When Ge3Si2 in R-3m is calculated with GFN1-xTB (tight binding), the atomic volume is 23 A^3/atom.

We ran SevenNet-0 (machine-learned potential) on CeZnCuO4 in I4mm (remark: without LO-TO splitting) and found that its ω_max(Γ) is 488 cm^-1.

When Au2Ag in P63/mmc is calculated with LDA (remark: doubtful: it includes the strain energy of another functional's geometry), the formation energy per atom is 0.0 eV atom⁻¹.

When tetragonal InLiO₂ (at 5 GPa) is calculated with PBEsol+D3(BJ), the calculated bandgap is 2.1 eV. In experiments on InLiO2 (tetragonal, I41/amd) at ambient pressure, the band gap is 4.0 eV (powder, UV-vis diffuse reflectance).